| Formula | Symmetry | Case | Functional | Volume per atom [Å³ per atom] | expt. |
|---|---|---|---|---|---|
| YW<sub>2</sub>Si<sub>2</sub>C | P4/mmm | - | PBEsol+SOC | 15.3 | - |
| Y<sub>2</sub>AsN | P4/mmm | - | HSE06 | 19.8 | - |
| Ti<sub>3</sub>SnH | Pm-3m | - | HSE06 | 14.3 | - |
| TaNbCo<sub>3</sub>Cu | R3m | - | r2SCAN | 12.6 | - |
| Ta<sub>2</sub>PtCu<sub>3</sub> | R-3m | - | PET-OMat-S (machine-learned potential) | 14.5 | - |
| BeZn3S4 | I-42m | - | PBEsol | 17.8 | - |
| PtAg<sub>5</sub> | P-62m | - | PET-OMat-S (machine-learned potential) | 17.3 | - |
| ScZrCo<sub>4</sub> | F-43m | - | r2SCAN+rVV10 | 13.0 | - |
| O | Cmcm | at a pressure of 3 GPa | rVV10 | 10.4 | - |
| CaAl2Si2O8 | P-3 | - | PBEsol | 12.8 | CaAl2Si2O8 (P-1): volume = 12.87 Å³/atom (diffraction) |
| TaNb3P4 | Cm | - | HSE06 | 15.6 | - |
| NaAgMgSnS<sub>4</sub> | I-4 | - | PBEsol | 24.4 | - |
| Ag<sub>2</sub>HfBr<sub>5</sub>Cl | Cm | - | r2SCAN+rVV10 | 28.2 | - |
| Sr2YAgSe4 | P2/m | - | PBEsol | 26.2 | - |
| 3R-TaSe<sub>2</sub> | R3m | - | r2SCAN+rVV10 | 22.2 | TaSe2 (P63/mmc): volume = 21.58 Å³/atom (diffraction) |
| KCdPO<sub>4</sub> | I-4 | - | optB88-vdW | 18.0 | - |
| Zr2VMo2 | R-3m | - | SCAN+rVV10 | 17.3 | - |
| Ga<sub>2</sub>NP | P-4m2 | - | HSE06 | 15.4 | - |
| YB | R-3m | - | PET-OMAD-S (machine-learned potential) | 16.6 | - |
| InAl<sub>5</sub>PAs<sub>5</sub> | Pmm2 | - | N12 | 22.7 | - |
| SrAl<sub>2</sub>S<sub>2</sub>Se<sub>2</sub> | Cccm | - | PET-OMat-S+D3(BJ) (machine-learned potential) | 24.6 | - |
| ZnCdSe<sub>2</sub> | Cm | - | LDA+U | 23.9 | - |
| ZrSnSSe<sub>3</sub> | P3m1 | at a pressure of 0.5 GPa | r2SCAN+D3(BJ) | 24.8 | - |
| BaSr<sub>3</sub>Ga<sub>4</sub>In<sub>4</sub> | Pm | - | PBEsol | 26.4 | - |